* CuWO3 (space group Pm-3m, cubic): PET-OMat-S (machine-learned potential) volume per atom 12 Å^3/atom
* α-quartz germanium oxide: DFT (PBE) volume per atom 14 Å^3/atom [measured: volume 13.53 Å³/atom (diffraction)]
* Sn3Si7 (space group R3m), -2.4% biaxial strain in the (0001) plane: r²SCAN+rVV10 volume per atom 23 Å^3/atom
* rock-salt rubidium fluoride (space group Fm-3m, cubic), (110) plane strained biaxially by -2%: PBE+D4 volume per atom 23 Å^3/atom [measured: unstrained RbF (Fm-3m): volume 22.43 Å³/atom (diffraction)]
* Pb2SnS2Te (space group Immm, orthorhombic), (001) plane strained biaxially by -4.5%: DFT (LDA) volume per atom 25 Å^3/atom
* Mn5S4Se (space group Cm, monoclinic): DFT (PBEsol) volume per atom 21 Å^3/atom
* InGaN2 (space group Cm, monoclinic): GFN1-xTB (tight binding) volume per atom 15 Å^3/atom
* SbNiTe3 (space group C2/m, monoclinic), at 4.5 gigapascals: r²SCAN+rVV10 volume per atom 25 Å^3/atom
* Sc2InAlN4 (space group C2/m), +0.8% uniaxial strain along [100]: PET-OMat-S (machine-learned potential) volume per atom 11 Å^3/atom
* Hf3ZrO8 (space group Pmm2, orthorhombic), uniaxially strained by +2% along [010]: SevenNet-l3i5 (machine-learned potential) volume per atom 11 Å^3/atom
* SnSi2O6 (space group C2, monoclinic): DFT (PBEsol) volume per atom 14 Å^3/atom
* zirconium mononitride (ZrN) (space group P63/mmc, hexagonal): DFT (PBEsol) volume per atom 12 Å^3/atom [measured: ZrN (Fm-3m): volume 11.99 Å³/atom (diffraction)]